Simulation summary

DFT-PBE predicts that CaCdSn2 (P4/mmm) (remark: doubtful) has a ⟨vF⟩ of 7.028 10⁵ m/s.
RPBE gives cadmium telluride (P63/mmc, #194) (at the lattice parameters of MnTe) a ⟨vF⟩ of 4.495 10⁵ m/s.
DFT-PBE gives L12 AuPd3 (under biaxial strain of -1% in the (110) plane) (remark: doubtful) a ⟨vF⟩ of 2.487 10⁵ m/s.
DFT-PBE predicts that palladium(II) selenide (P63/mmc, #194) (under uniaxial strain of +2% in the [0001] direction) has a ⟨vF⟩ of 4.278 10⁵ m/s, an E(ε) − E(0) of 2.061 meV atom⁻¹ and a uniaxial normal stress (compression negative) of 1.726 GPa.
WC gives AuSn (P63/mmc, #194) (remark: doubtful) a ⟨vF⟩ of 7.893 10⁵ m/s.
DFT-PBEsol gives FeNi (Pm-3m, #221) (remark: doubtful) a ⟨vF⟩ of 2.428 10⁵ m/s.
LDA (VWN) predicts that MoW3 (Fm-3m) (on the lattice of Nb3Mo) (remark: doubtful) has a ⟨vF⟩ of 4.804 10⁵ m/s.
DFT-r2SCAN gives SiSn (R-3m, #166) (remark: doubtful) a ⟨vF⟩ of 4.661 10⁵ m/s.
WC predicts that CuIr (R-3m, #166) (initial symmetry C2/m) has a ⟨vF⟩ of 3.829 10⁵ m/s.
DFT-PBEsol predicts that NbN (Fm-3m) has a ⟨vF⟩ of 9.002 10⁵ m/s, a Voigt–Reuss–Hill shear modulus of 136.9 GPa, an E_Hill of 361.7 GPa, a C11 of 716.2 GPa, a C12 of 146.4 GPa and a C44 of 79.75 GPa. When it is measured, the shear modulus is 165 GPa (Voigt average of elastic constants measured by neutron scattering), the Young's modulus is 400 GPa (sound velocity), the C11 is 608 GPa (295 K, neutron scattering), the C12 is 134 GPa (295 K, neutron scattering) and the C44 is 117 GPa (295 K, neutron scattering).
PBE+D3 predicts that CdIn (Pmmn, #59) (under biaxial strain of -4.5% in the (001) plane) (remark: doubtful) has a ⟨vF⟩ of 11.65 10⁵ m/s.
DFT-PBE gives tetragonal NbRu (under 5 GPa) a ⟨vF⟩ of 4.764 10⁵ m/s.
vdW-DF-cx gives FeMnNi (Imm2, #44) (under biaxial strain of -2.4% in the (001) plane) (remark: doubtful) a ⟨vF⟩ of 2.216 10⁵ m/s.
DFT-PBEsol gives AlCoIrW (P4mm, #99) (at the lattice parameters of TiIrCoAl) (remark: doubtful) a ⟨vF⟩ of 2.429 10⁵ m/s and a Drude plasma energy ħω_p along the c axis of 2.388 eV.
DFT-r2SCAN predicts that B2 CoFe (remark: doubtful) has a ⟨vF⟩ of 6.091 10⁵ m/s.
DFT (LDA) gives CuGaO2 (I4mm) (at 12 GPa) a ⟨vF⟩ of 5.907 10⁵ m/s.
DFT-PBEsol gives hcp nickel (P63/mmc, #194) (+1.6% uniaxial deformation along [1-100], cell otherwise fixed) (remark: doubtful) a ⟨vF⟩ of 1.915 10⁵ m/s.
PW91 predicts that α-cobalt (P63/mmc, #194) (under biaxial strain of +0.8% in the (0001) plane) (remark: doubtful) has a ⟨vF⟩ of 3.317 10⁵ m/s.
PW91 predicts that CuInPt2 (P4/mmm, #123) (under uniaxial strain of +2% in the [100] direction) (remark: doubtful) has a ⟨vF⟩ of 5.646 10⁵ m/s.
DFT-r2SCAN predicts that zirconium nitride (P63/mmc, #194) (under biaxial strain of -1% in the (0001) plane) (remark: doubtful) has a ⟨vF⟩ of 4.709 10⁵ m/s.
PBE+D2 gives CCrNNb (R3m, #160) a ⟨vF⟩ of 3.971 10⁵ m/s and a largest local spin magnetic moment μ_spin of 1.782 μB.
TPSS predicts that BaGePt (P-6m2, #187) (remark: doubtful) has a ⟨vF⟩ of 3.557 10⁵ m/s.
DFT-PBE predicts that SiGe (P63/mmc) has a ⟨vF⟩ of 11.50 10⁵ m/s, a Voigt–Reuss–Hill shear modulus of 25.52 GPa, an E_Hill of 68.39 GPa and a total energy with respect to the Pmma structure of 332.3 meV atom⁻¹.
DFT-PBEsol predicts that AsInPSb (Pmm2, #25) (under biaxial strain of +1.5% in the (010) plane) (remark: doubtful) has a ⟨vF⟩ of 6.271 10⁵ m/s.